Simulation summary

| formula | space group | system | theory | remark | result | expt. |
|---|---|---|---|---|---|---|
| Mn2CoGe | F-43m | Pd substituting for Co, 1 in 8 | DFT (r2SCAN) | doubtful: the cells may be in different spin or electronic states, so their differences needn't come from the stated change | lattice parameter a 5.944 Å; avg. dopant–NN distance (8 neighbors) 2.705 Å; relative variation of the volume per atom -0.158 % | - |
| TaW4MoN6 | P3m1 | neutral W vacancy (site 1 of 4), 48-atom cell | DFT (r2SCAN) | - | average outward displacement of the defect's nearest neighbors 0.030 Å; greatest distance moved by any host atom 0.261 Å | - |
| Ga5As3Te3 | Pmm2 | neutral Ga vacancy (next to 3 As and 1 Te), 66-atom cell | DFT (r2SCAN) | - | DOS near EF (about ±0.4 eV) 0.100 states/eV per atom | - |
| CaRuRhC2 | I-4m2 | (100) surface, 3.7 Å film | r2SCAN+SOC | - | DOS near EF (about ±0.2 eV) 0.311 states/eV per atom | - |
| wolframite-type MoMgO₄ (010) | - | 5.7 Å film | HISS | - | theoretical band gap 5.5 eV | bulk MoMgO4 (C2/m): band gap 4.97 eV (single crystal, optical absorption edge) |
| monoclinic SnIn₂Au₃ (010) | P2₁/m, No. 11 | 3.8 Å film | rev-vdW-DF2 | doubtful | DOS near EF (about ±0.2 eV) 0.481 states/eV per atom | - |
| hexagonal NiCuO₂ | P6₃/mmc, No. 194 | substitutional manganese impurity at the nickel site (Mn_Ni), 1 in 8 | DFT-PBEsol | - | DOS near EF (about ±0.4 eV) 0.464 states/eV per atom; spin polarisation in the vicinity of the Fermi level 59.58 %; total spin magnetic moment of the cell 10.95 Bohr magnetons; largest single-site spin moment (m_max) 2.797 Bohr magnetons | - |
| orthorhombic BiTa₃K₂Cs₂O₁₂ | Fmmm, No. 69 | - | BLYP | doubtful: it includes the strain energy of another functional's geometry | heat of formation -2.3 eV atom⁻¹ | - |
| orthorhombic SbSeI | Pnma, No. 62 | substitutional tellurium impurity at the iodine site (Te_I), 8.33% Te | r2SCAN+rVV10 | - | theoretical maximum bandgap in the neighbourhood of the Fermi energy 1.049 eV; theoretical highest occupied to lowest unoccupied eigenvalue gap 0.247 eV | undoped SbSeI (Pnma): band gap 1.7 eV |
| tetragonal Zn₂La₄O | I4/mmm, No. 139 | - | DFT (LDA) | - | DOS near EF (about ±0.2 eV) 0.513 states/eV per atom | - |
| NpTe | Fm-3m | (110) surface, 10.8 Å film | DFT-PBEsol | - | WF 3.1 eV | - |
| Lu2Ni2Sn | P4/mbm | - | PET-OMat-S (machine-learned potential) | - | V/N 19 Å³ per atom | - |
| monoclinic WCl₃Br | C2/m, No. 12 | substitutional iodine impurity at the chlorine site (I_Cl) (2-fold site), 16.7% I | CAM-B3LYP | doubtful | theoretical maximum bandgap in the neighbourhood of the Fermi energy 3.794 eV | - |
| La5Pb3S | P63/mcm | Bi substituting for Pb, 1 in 12 | r2SCAN+SOC | doubtful: it includes the strain energy of another functional's geometry | energy of substitution -0.5 eV | - |
| tetragonal SnSi₂As₄ | P-42m, No. 111 | neutral interstitial silicon (Siᵢ), 28-atom cell, from the pure elements | DFT (LDA) | doubtful: it includes the strain energy of another functional's geometry | defect formation energy 1.6 eV | - |
| Ca2H3Br | P-3m1 | neutral Ca interstitial, 54-atom cell | PBEsol+D3(BJ) | - | total spin magnetic moment of the cell 2 Bohr magnetons; largest single-site spin moment (m_max) 0.295 Bohr magnetons | - |